Calculated properties

Compound	Space group	Case	Functional	Remark	Result	experiment
LiSeAsO	Cm	-	HSE06 hybrid DFT	-	calculated energy gap 1.34 eV	-
Ta<sub>2</sub>O<sub>5</sub>	Pbam	+1% uniaxial strain parallel to [100]	PET-OMAD-S+D3(BJ) (machine-learned potential)	doubtful: it relaxed to a cell whose proportions differ from the given one's by over 8%	cell volume per atom 16.5 Å3/atom	unstrained Ta2O5 (Pmmm): volume 12.73 Å³/atom (diffraction)